DFT results

* face-centered cubic Ag: PET-OMAD-S (machine-learned potential) bulk modulus K 112 GPa; vs measured: bulk modulus 103.6 GPa (single crystal, from (C11+2C12)/3, ultrasonic)
* GaInN<sub>2</sub> (space group P3m1, #156), (10-10) plane strained biaxially by -1%: PET-OMat-S (machine-learned potential) (remark: without LO-TO splitting) highest-frequency Γ mode without LO–TO splitting 633 cm⁻¹
* TiSnBa<sub>2</sub>O<sub>6</sub> (space group P4/mmm, #123), (110) plane strained biaxially by -1.5%: SevenNet-0 (machine-learned potential) strain energy E<sub>s</sub> 5.949 meV/atom, direction-averaged in-plane stress σ<sub>ip</sub> (positive for tension) -4.688 GPa
* ZnS (space group P63/mmc): PET-OMat-S (machine-learned potential) ΔE relative to P63mc 343.4 meV/atom
* NaLaTi2O6 (space group Amm2): GGA-PBE V/N 12.0 Å³/atom
* Ni<sub>3</sub>Pd<sub>2</sub>CoFe<sub>2</sub> (space group C2/m, #12), (010) plane strained biaxially by +1.6%: GGA-PBEsol a 9.002 Å, cell parameter along the b axis 5.092 Å, c-axis lattice parameter 5.153 Å, mass density 9.585 g/cm³, mean nearest-neighbour distance 2.546 Å, minimum first-shell distance around Pd 2.546 Å
* AlNi (space group R-3m, #166), (0001) plane strained biaxially by +1.6%: EAM (force field) lowest ω<sub>opt</sub>(Γ) (< 0 if imaginary) 195.4 cm⁻¹
* FeSi-type RuSi, at a pressure of 4.5 GPa: GGA-PBE (remark: without LO-TO splitting) highest-frequency Γ mode without LO–TO splitting 443 cm⁻¹
* wurtzite ZnSe (space group P6<sub>3</sub>mc, #186), (10-10) plane strained biaxially by +1.2%: PBEsol+D3 V/N 22.6 Å³/atom; vs measured: unstrained ZnSe (P63mc): volume 22.39 Å³/atom (diffraction)
* Mo<sub>3</sub>WS<sub>8</sub> (space group Cm, #8), ε = +1.5% along [001], all other strain components zero: PBE+D3(BJ) computed band gap 0.79 eV
* Pb<sub>2</sub>RbCsBr<sub>6</sub> (space group P4/mmm, #123): PBE+D3(BJ) conduction-band effective mass 0.20 m₀
* Hf3NbO8 (space group I-42m), -1.5% uniaxial strain along [001], other dimensions held: GGA-PBEsol strain energy E<sub>s</sub> 2.546 meV/atom, uniaxial stress σ (positive in tension) -5.339 GPa
* PdCo5GeSi5 (space group Pmm2): MACE-MPA-0 (machine-learned potential) lowest ω<sub>opt</sub>(Γ) (< 0 if imaginary) 63.44 cm⁻¹
* Al<sub>3</sub>Ga<sub>3</sub>Sb<sub>4</sub>As<sub>2</sub> (space group Pmm2, #25): PET-OMat-S (machine-learned potential) V/N 27.9 Å³/atom
* BiNa<sub>2</sub>SbO<sub>6</sub> (space group R3, #146), (0001) plane strained biaxially by +1%: PBE+D3(BJ) (remark: doubtful) m<sub>h</sub>* (harmonic average over directions) 5.498 m₀
* Pb2TiSnO6 (space group Amm2): MACE-MPA-0 (machine-learned potential) (remark: without LO-TO splitting) highest-frequency Γ mode without LO–TO splitting 735 cm⁻¹
* TiC (space group P-6m2, #187): WC near-Fermi-level density of states (DOS, window half-width ≈ 0.2 eV) 0.206 states/eV per atom, average v<sub>F</sub> 2.583 10⁵ m/s
* cubic elpasolite YNaCs<sub>2</sub>F<sub>6</sub>: GGA-PBE bulk modulus K 31 GPa
* S (space group P3121): PET-OMat-S+D3(BJ) (machine-learned potential) elastic modulus C<sub>44</sub> 14.62 GPa, VRH Poisson's ratio 0.207; vs measured: S (amorphous, glassy): Poisson's ratio 0.379 (273 K)
* Ta<sub>2</sub>LiNaO<sub>6</sub> (space group R32, #155): SevenNet-l3i5 (machine-learned potential) elastic modulus C<sub>44</sub> 75.61 GPa, VRH Poisson's ratio 0.252, speed of sound (longitudinal, polycrystalline) 5.873 km s⁻¹, S-wave velocity of the polycrystalline material 3.381 km s⁻¹, elastic Debye temperature θ<sub>D</sub> 493.4 K
* AlInN<sub>2</sub> (space group P3m1, #156), at a pressure of 6 GPa: GGA-PBE (remark: doubtful) one-third of the trace of the high-frequency dielectric tensor 6.260
* LiPO<sub>2</sub> (space group P3m1, #156): PBE+D3(BJ) lowest ω<sub>opt</sub>(Γ) (< 0 if imaginary) -309.6 cm⁻¹
* SnHfS<sub>2</sub>Se<sub>2</sub> (space group P3m1, #156), at a pressure of 4 GPa: DFT-LDA V/N 21.0 Å³/atom
* monoclinic HfO<sub>2</sub> (space group P2<sub>1</sub>/c, #14), ε = +3% along [010], all other strain components zero: vdW-DF-cx m<sub>h</sub>* (harmonic average over directions) 2.463 m₀